Computed values

crystal	symmetry	system	theory	remark	result	experiment
Ga2AsSb	-	(11-20) film, about 8 Å thick ({110} on the underlying cubic axes), with P for the outermost As	DFT (LDA)	-	CBM depth below vacuum 4.24 eV	-
GaAl$_{4}$P$_{5}$	Imm2	neutral antisite Ga on the P sublattice (next to 4 Al), 30 atoms/cell	DFT (LDA)	doubtful: the moment doesn't fit the electron count, so bands are partly filled on this k-mesh	total spin moment per cell 0.608 μB; maximum local spin moment 0.081 μB	-
Hf2ZrS6	C2/m	sheet, 1 layer	DFT (LDA)	-	calculated energy band gap 0.93 eV	-
Si-I (111) surface	-	H-terminated 6.3 Å slab	HSE06@PBE	-	ionization potential 5.27 eV	-
W$_{2}$MoSi$_{6}$	Immm	-	DFT-PBE	-	DOS within ~0.4 eV of E$_{F}$ 0.135 states/eV per atom	-
SnGeO$_{4}$	Pmn2$_{1}$	Al substituting for Ge, site fraction 1/4	DFT-PBE	doubtful	energy of substitution -1.80 eV	-
alpha-Cs$_{3}$Sb$_{2}$Cl$_{9}$	P321	Pb substituting for Sb, site fraction 1/4	MACE-MPA-0 (machine-learned potential)	-	energy of substitution -0.09 eV	-
orthorhombic LiMgN (001) surface	-	film thickness 5.0 Å	DFT-PBEsol	-	average nearest-neighbour interatomic distance 1.970 Å; distance between the top and bottom atomic planes of the slab 4.226 Å; separation of the closest pair of atoms 1.847 Å	-
Pd$_{6}$Te$_{5}$Se	R32	-	DFT-r2SCAN	doubtful: it includes the strain energy of another functional's geometry	PdSe–PdTe mixing energy (P63/mmc endmembers as reference) 6.746 meV per atom	-
3R-NbSe$_{2}$	R3m	sheet, 1L	DFT-r2SCAN	-	electron work function 5.65 eV	NbSe2 (P63/mmc): work function 5.9 eV
AgCuBr$_{2}$	R3m	-	DFT-PBE	-	cell volume per atom 27.2 Å³ per atom	-
4H-Ge	P63/mmc	(0001) surface, 13.1 Å film, hydrogen-capped	vdW-DF-C09	doubtful: it includes the strain energy of another functional's geometry	E$_{surf}$ with the bulk solid and H$_{2}$ molecules as reference states 0.331 J/m²	-
GaAlNAs	P3m1	-	r2SCAN+D3(BJ)	-	DOS within ~0.4 eV of E$_{F}$ 0.053 states/eV per atom	-
Mo$_{2}$Ta$_{2}$CN$_{3}$	P3m1	neutral Ta vacancy defect (next to 6 N), relative to the pure elements, supercell of 32 atoms	DFT-PBE	-	E$_{form}$ 3.83 eV	-
MgZn$_{2}$S$_{3}$ (11$\bar{2}$0) surface	P3m1	film thickness 7.7 Å	DFT (LDA)	doubtful: it includes the strain energy of another functional's geometry	E$_{surf}$ 0.73 J/m²	-
InAlO$_{3}$	Cm	-	SevenNet-0+D3(BJ) (machine-learned potential)	-	cell volume per atom 11.2 Å³ per atom	-